Task: estimate the PBE+D3(BJ) result for ReWS$_{4}$ (space group No. 6).
Answer: unit-cell parameter a 5.454 Å, b 3.129 Å, lattice constant c 6.296 Å, density 8.040 g/cm³, average distance from each atom to its closest neighbor 2.391 Å and β (conventional cell) 106.7 deg

Task: estimate the DFT-r2SCAN result for Cl substituting for Se (site 1 of 4) in ZrHf3Se8 (space group P-4m2) (6.25% Cl).
Answer: unit-cell parameter a 5.269 Å, lattice constant c 11.31 Å, average nearest-neighbor distance at the 3-coordinate dopant site 2.738 Å and atomic volume change ΔΩ/Ω$_{0}$ -1.440 %

Q: What does DFT-PBEsol give for a Ge dopant on a Ga site (site 1 of 2) in defect chalcopyrite mercury gallium telluride (1 out of 10)?
A: The unit-cell parameter a is 6.103 Å, the lattice constant c is 11.81 Å, the average nearest-neighbor distance at the 4-coordinate dopant site is 2.694 Å and the atomic volume change ΔΩ/Ω$_{0}$ is 0.348 %.

Q: What does DFT-PBEsol give for a Ga dopant on a Ge site (site 2 of 4) in Ge$_{3}$C (space group No. 115) (Ga doping level: 4.17%)?
A: The unit-cell parameter a is 3.596 Å, the lattice constant c is 10.43 Å, the average nearest-neighbor distance at the 4-coordinate dopant site is 2.131 Å and the atomic volume change ΔΩ/Ω$_{0}$ is 0.007 %.

Q: What does DFT-PBEsol give for Ag$_{2}$Al$_{5}$ (space group No. 166)?
A: The unit-cell parameter a is 2.872 Å and the lattice constant c is 47.77 Å.

Task: estimate the PBE+D3(BJ) result for 1T-stannic selenide.
Answer: unit-cell parameter a 3.835 Å, lattice constant c 5.999 Å, density 6.013 g/cm³, average distance from each atom to its closest neighbor 2.727 Å and avg. interlayer spacing 5.999 Å
Experimentally, SnSe2 (P-3m1) has a = 3.811, c = 6.137 Å (powder X-ray diffraction) and a density of 6.01 g/cm³ (trigonal).

Q: What does DFT-PBEsol give for a sheet of WMoTe4?
A: The unit-cell parameter a is 3.422 Å, the b is 6.262 Å, the average distance from each atom to its closest neighbor is 2.724 Å, the geometric thickness (center to center of the outermost atoms) is 4.139 Å and the average nearest-neighbor distance around Te (CN = 3) is 2.747 Å.

Q: What does DFT-PBE give for Ca$_{2}$InN (space group No. 63)?
A: The unit-cell parameter a is 3.514 Å, the b is 20.36 Å, the lattice constant c is 5.006 Å, the density is 3.876 g/cm³, the average distance from each atom to its closest neighbor is 2.529 Å and the shortest interatomic distance is 2.364 Å.
When Ca2InN (Cmcm) is measured, a = 3.532, b = 20.204, c = 4.969 Å (diffraction, on the paper's own axes). When Ca2InN (orthorhombic) is measured, the density is 3.915 g/cm³ (single crystal, 160 K, X-ray density from lattice parameters).